Q: What does HSE give for Sn2Ge2O7 (space group P-1)?
A: The theoretical least direct gap is 3.11 eV.

Q: What does HSE06+D3 give for monoclinic Cs2GeSe3 (space group C2/m)?
A: The energy of formation is -1.05 eV/atom.

Task: estimate the HSE06+D3 result for orthorhombic Cu3S2TaTe2 (space group Cmm2).
Answer: net moment 0.00 μB/atom

Task: estimate the HSEsol result for monoclinic Al31Ge16InTe16 (space group P2).
Answer: theoretical band gap with spin-orbit coupling 1.38 eV, density 4.09 g/cm³ and energy above competing phases 2 meV/atom

Q: What does r²SCAN give for the (0001) surface of Ba5Zn5In (space group P-6m2)?
A: The adsorption energy of H by r2SCAN is -0.32 eV, the adsorption energy of NH2 by r2SCAN is -0.93 eV and the adsorption energy of H less that of NH2 by r2SCAN is 0.60 eV.

Q: What does HSEsol give for triclinic Cd16S8Se16SnZn7 (space group P1) (spin polarisation off)?
A: The volume is 25.1 Å³/atom.

Experimentally, C2O4Zn (P21/c) has a formation enthalpy of -984.7 kJ/mol (powder).
Task: estimate the r²SCAN result for monoclinic C2O4Zn (space group P2_1/c).
Answer: energy of formation -1.34 eV/atom

Q: What does HSE give for rhombohedral LiSe2Sn (space group R-3m)?
A: The theoretical band gap is 0.00 eV.